DFT results

When Ba2Cu2Cd2S5 [C2/m] is calculated with DFT (PBEsol), the volume per atom is 22.1 Å³/atom.
When TaNbSi$_3$C$_5$ [P3m1, trigonal] (4.5 GPa) is calculated with HISS+SOC, the volume per atom is 11.5 Å³/atom.
When Ba$_2$MgCaSe$_4$ [P2/m, monoclinic] is calculated with r2SCAN meta-GGA, the volume per atom is 29.6 Å³/atom.
When IrNbHf$_{2}$O$_{8}$ [Cmm2] is calculated with DFT (PBEsol), the volume per atom is 11.8 Å³/atom.
We ran PET-MAD-S 1.6 (machine-learned potential) on LaPd [Cmcm, orthorhombic] and found that its volume per atom is 25.3 Å³/atom.
When SrLaAg$_2$Ga$_2$ [P-3m1, trigonal] is calculated with r2SCAN+SOC, the volume per atom is 25.1 Å³/atom.
We ran vdW-DF2 on NiAs-type TiS and found that its volume per atom is 16.3 Å³/atom. In the lab, it shows a volume of 15.18 Å³/atom (diffraction).
We ran DFT-LDA on K$_4$ZnSb$_2$ [R-3m, rhombohedral] and found that its volume per atom is 38.3 Å³/atom.
We ran MS2 on PbGe$_6$Si [P3m1, trigonal] and found that its volume per atom is 24.5 Å³/atom.
When CsPbSb [P3m1] is calculated with PET-MAD-S 1.6 (machine-learned potential), the volume per atom is 43.2 Å³/atom.
When MgPbSe2 [Pmn21] is calculated with r2SCAN meta-GGA, the volume per atom is 27.2 Å³/atom.
We ran DFT-LDA on ZrCo2P2 [P-3m1] (at 4.5 GPa) and found that its volume per atom is 13.2 Å³/atom.
When ordered In$_{0.25}$Ga$_{0.25}$Al$_{0.5}$N [I-42m, tetragonal] (+1.2% equibiaxial strain in (001)) is calculated with PET-OMat-S (machine-learned potential), the volume per atom is 12.2 Å³/atom.
When Zr$_3$S$_3$Se$_2$Te [R3, rhombohedral] is calculated with HSE06+D3(BJ), the volume per atom is 23.5 Å³/atom.
When vacancy-ordered double perovskite Cs$_2$TeBr$_6$ is calculated with HSE06 hybrid DFT, the volume per atom is 39.2 Å³/atom. Experiment gives it a volume of 35.85 Å³/atom (diffraction).
We ran r2SCAN meta-GGA on β-Sn [I41/amd] (+1.5% uniaxial strain along [110]) and found that its volume per atom is 27.7 Å³/atom. As measured, unstrained Sn (I41/amd) has a volume of 27.05 Å³/atom (diffraction).
When Pd$_2$In$_3$ [P-3m1, trigonal] (-1.6% equibiaxial strain in (0001)) is calculated with HSE06 hybrid DFT, the volume per atom is 19.7 Å³/atom.
We ran PET-OMat-S (machine-learned potential) on SrCu$_2$GeS$_2$Se$_2$ [C2, monoclinic] and found that its volume per atom is 23.0 Å³/atom.
When Rb$_2$TlGaSe$_6$ [Cm, monoclinic] is calculated with MS1, the volume per atom is 31.5 Å³/atom.
When HgSe [Pnma, orthorhombic] is calculated with rVV10, the volume per atom is 28.9 Å³/atom. Experiment gives HgSe (F-43m) a volume of 27.98 Å³/atom (diffraction).
We ran HSE06 hybrid DFT on LaHfAs [P4/nmm, tetragonal] and found that its volume per atom is 24.4 Å³/atom.
When trigonal BaSi$_2$ (-1.5% equibiaxial strain in (11-20)) is calculated with r2SCAN+SOC, the volume per atom is 25.0 Å³/atom. In experiments on unstrained BaSi2 (P-3m1), the volume is 25.20 Å³/atom (diffraction).
We ran r2SCAN meta-GGA on SrCaF4 [P4/nmm] (2 + 2 superlattice) and found that its volume per atom is 14.8 Å³/atom.
When trirutile MgBi$_2$O$_6$ (+1% strain applied along the [001] axis) is calculated with DFT (PBEsol), the volume per atom is 12.9 Å³/atom.
We ran TM on Cs2AgBiBr6 [Fm-3m] (at 2 GPa) and found that its volume per atom is 33.3 Å³/atom.
We ran r2SCAN+rVV10 on BaCrF$_6$ [R-3m, rhombohedral] (+0.5% equibiaxial strain in (0001)) and found that its volume per atom is 13.7 Å³/atom. Experiment gives unstrained BaCrF6 (R-3m) a volume of 13.83 Å³/atom (diffraction).
We ran PET-MAD-S 1.6 (machine-learned potential) on Y$_2$C$_3$N$_6$ [C2/m, monoclinic] and found that its volume per atom is 12.8 Å³/atom.
When Cd3ZnS3Te [Pm] is calculated with Stillinger-Weber (force field), the volume per atom is 25.7 Å³/atom.
We ran r2SCAN meta-GGA on Cs$_2$RbScF$_6$ [Fm-3m, cubic] and found that its volume per atom is 20.6 Å³/atom.
When Sc$_2$GeSe$_4$ [Fd-3m, cubic] is calculated with PET-MAD-S 1.6 (machine-learned potential), the volume per atom is 25.8 Å³/atom.
When ZnTe [P6$_4$22, hexagonal] (-1.6% strain applied along the [1-100] axis) is calculated with r2SCAN meta-GGA, the volume per atom is 25.7 Å³/atom. In experiments on unstrained ZnTe (F-43m), the volume is 28.08 Å³/atom (diffraction).
We ran HSE06 hybrid DFT on InI [Cmcm, orthorhombic] and found that its volume per atom is 38.6 Å³/atom. In experiments on it, the volume is 37.20 Å³/atom (diffraction).